Calculated properties

DFT-HSE06 gives orthorhombic IrO$_{4}$Ta (Fdd2) a calculated band gap of 2.31 eV.
r²SCAN+rVV10 predicts that orthorhombic CuSe$_{2}$Ta (Pnnm) has a formation energy of -0.61 eV/atom.
r²SCAN+rVV10 gives triclinic IIn$_{16}$MnSb$_{31}$Sn$_{8}$Zn$_{7}$ (P1) a density of 5.64 g/cm³, an energy above competing phases of 35 meV/atom, a cohesive energy of 2.83 eV/atom and a states at Fermi level of 0.00 per eV per atom.
DFT-r2SCAN predicts that orthorhombic magnesium heptaboride (MgB$_{7}$) (Imma) has a volume of 7.9 Å³/atom. As measured, MgB7 (Imma) has a volume of 7.95 Å³/atom (293 K, diffraction).
DFT-r2SCAN predicts that Nb6In3C4 (P-6m2) has a calculated band gap of 0.00 eV.
r²SCAN+rVV10 gives Ni5Ge2Bi (P63/mmc) a bulk modulus of 162 GPa.
DFT-HSE06 predicts that tetragonal ordered In$_{0.2}$Al$_{0.8}$N (I-4) has a calculated least direct gap of 4.11 eV. Experimentally, In0.2Al0.8N (alloy, P63mc) has a band gap of 4.24 eV (film, along c, 300 K, spectroscopic ellipsometry).
r²SCAN, against HSE06's band edges gives a P substitutional on S in orthorhombic BeS$_{2}$Zn (Pna2$_{1}$) a defect's acceptor level, above the valence-band top of 1.23 eV, a defect's deepest level, from the nearer band edge of 1.23 eV, a peak energy of the acceptor's emission of 2.98 eV and a defect's classical barrier to capture of 4.87 eV.
r²SCANh predicts that triclinic H$_{10}$MgRb$_{2}$Si$_{2}$Zn$_{2}$ (P-1) has a magnetic moment of 0.00 μB/atom.
DFT-r2SCAN predicts that orthorhombic Ag$_{2}$Ba$_{2}$O$_{2}$Se$_{2}$Zn (Cmce) has a density of 6.68 g/cm³, an energy above competing phases of 21 meV/atom and a cohesive energy of 4.06 eV/atom.
DFT-r2SCAN predicts that triclinic In$_{17}$Mo$_{2}$O$_{36}$PaTc (P1) has a shear modulus of 63 GPa and a Young's modulus of 169 GPa.
DFT-r2SCAN predicts that cubic InLiPtZr (F-43m) has a magnetic moment of 0.00 μB/atom.
DFT-HSE06 predicts that monoclinic BiO$_{9}$Ta$_{3}$ (P2$_{1}$/m) has a calculated least direct gap of 4.29 eV and a calculated band gap with spin-orbit coupling of 4.04 eV.
r²SCAN+rVV10 gives AsBiCl3Y (P-3, #147) a bulk modulus of 16 GPa.
DFT-r2SCAN gives the (001) surface of orthorhombic FeNNi$_{7}$ (Pmma) a surface energy of 0.61 J/m2.
r²SCAN+rVV10 gives CuGe3Se4 (R-3m) a magnetic moment of 0.00 μB/atom.
HSE06+D3 gives CaGa4(OH)2S4 (P-3m1) a magnetic moment of 0.00 μB/atom.
DFT-r2SCAN predicts that orthorhombic Ag$_{5}$CuGa$_{2}$Zn$_{4}$ (Pmm2) has a bulk modulus of 100 GPa.
r²SCAN+rVV10 predicts that the (101) surface of Pt3Rh6Se16 (P2/m) has a surface energy of 0.56 J/m2.
r²SCAN+U predicts that rhombohedral CuMgNbO$_{6}$Ti (R-3) has a volume of 10.8 Å³/atom.
DFT-PBEsol predicts that tetragonal ScSnY (I4/mmm) (remark: the magnetic order is undecided) has a magnetic moment of 0.09 μB/atom.
DFT-HSE06 predicts that triclinic F$_{6}$SbTe$_{2}$ (P-1) has a calculated least direct gap of 1.54 eV and a calculated band gap with spin-orbit coupling of 1.26 eV.
r²SCAN+rVV10 gives monoclinic diarsenic pentoxide (As$_{2}$O$_{5}$) (C2/c) a volume of 10.8 Å³/atom. When As2O5 (P212121) is measured, the volume is 12.07 Å³/atom (diffraction).
r²SCAN+rVV10 gives trigonal F$_{6}$Hg$_{2}$Ta (P-31m) a magnetic moment of 0.00 μB/atom.
DFT-PBEsol predicts that trigonal Be$_{2}$C$_{2}$Ta (P-3m1) (compare: mixture) has a volume in PBEsol of 8.45 Å³ per atom and a formation energy in PBEsol of -0.373 eV per atom.
r²SCAN+rVV10 gives orthorhombic ordered InSe$_{0.25}$S$_{0.75}$ (Pmn2$_{1}$) a density of 4.36 g/cm³, an energy above competing phases of 143 meV/atom and a cohesive energy of 3.36 eV/atom.
DFT-r2SCAN gives Na3Al2(PO4)3 (Ia-3d) a volume of 9.7 Å³/atom.
DFT-r2SCAN predicts that orthorhombic dicalcium stannide has a volume of 31.9 Å³/atom.
DFT-r2SCAN gives monoclinic Ca$_{2}$LaO$_{6}$Ru (Pc) a calculated least direct gap of 1.57 eV.
DFT-r2SCAN predicts that the (201) surface of Zr3Ta2Ga3C (Cmcm) has a surface energy of 2.00 J/m2.
linear response in r²SCAN gives AlB2-type yttrium diboride an electron-phonon coupling λ in r2SCAN of 0.41.
a fit to the RPA's screening (on r²SCAN's bands) gives orthorhombic K$_{2}$PdTe$_{2}$ (Immm) an inverse range of the screening of 1.14 Å⁻¹.